| Compound | Space group | System | Method | Remark | Result | experimental value |
|---|---|---|---|---|---|---|
| CaNiPI | R3m | sheet, 3 layers | PBE+D3(BJ) | - | mean distance to the nearest neighbour 2.622 Å; height between the outermost atoms 18.84 Å; mean spacing of the layers 7.329 Å | - |
| Cu2TeSe | P3m1 | Cl substituting for Se (site 3 of 3), 11.1% Cl | LDA | - | lattice constant a 3.937 Å; lattice constant c 18.15 Å; mean distance from the doped site to its 4 nearest neighbours 2.529 Å; change in volume per atom 0.464 % | - |
| orthorhombic magnesium tin selenide Mg2SnSe3 | Immm | bismuth replacing tin, 1 out of 5 | SCAN | doubtful | net spin moment of the cell 0.325 μB; largest spin moment on one atom 0.124 μB | - |
| WP2 | Cmc21 | (010) surface, 5.6 Å film | GGA-PBEsol | - | work function 5.0 eV | - |
| monoclinic hafnium titanium molybdenum silicide Hf2TiMoSi4 | Pm | tin replacing silicon (site 4 of 4), 1 out of 16 | TPSS | - | density of states within about 0.4 eV of the Fermi level 0.549 states/eV per atom | - |
| (001)-oriented monoclinic PdTeSe surface | C2/m | slab thickness = 11.5 Å | GGA-PBE | - | surface energy 0.4 J/m2 | - |
| (110)-oriented CuAu-type NaBi surface | - | slab thickness = 9.7 Å | GGA-PBE | - | density of states within about 0.2 eV of the Fermi level 0.436 states/eV per atom | - |
| monoclinic Ga3AlAs3N | Pm | - | PET-OMAD-S (machine-learned potential) | - | volume 19 Å³/atom | - |
| (11-20)-oriented hexagonal intermetallic In2Bi surface | P-6m2 | slab thickness = 5.4 Å | r²SCAN | doubtful: it includes the strain energy of another functional's geometry | surface energy 0.2 J/m2 | - |
| (110)-oriented cubic boron monoarsenide surface | F-43m | slab thickness = 10.1 Å | LAK | doubtful: it includes the strain energy of another functional's geometry | surface energy 1.6 J/m2 | - |
| (010)-oriented orthorhombic ordered Zr0.5Ti0.5O2 surface | P21212 | slab thickness = 10.3 Å | HSE06 | - | calculated smallest direct gap 4.437 eV | bulk Zr0.5Ti0.5O2 (alloy, Pbcn): band gap 3.65 eV (diffuse reflectance at room temperature) |
| BeGeAs2 | R3m | (11-20) surface, 7.6 Å film | revPBE | - | electron affinity 4.5 eV | - |